Calculated properties

Within DFT (PBEsol), intermetallic MnInAl₂ (I4/mmm) is found to have a min. optical phonon freq. at Γ (imag. as negative) of 111.1 cm-1.

Within SCAN+rVV10, chalcopyrite silver gallium sulfide (I4̄2d) is found to have a mean atomic volume of 21.2 Å³ per atom. Measurements on it find a volume of 21.30 Å³/atom (diffraction).

In₄AlP₄Bi (Imm2) was studied in r2SCAN meta-GGA, where its mean atomic volume equals 26.7 Å³ per atom.

chalcopyrite cadmium tin phosphide was studied in HSE12, where its theoretical band gap equals 1.43 eV. When it is measured, the band gap is 1.17 eV (chalcopyrite, 298 K, direct).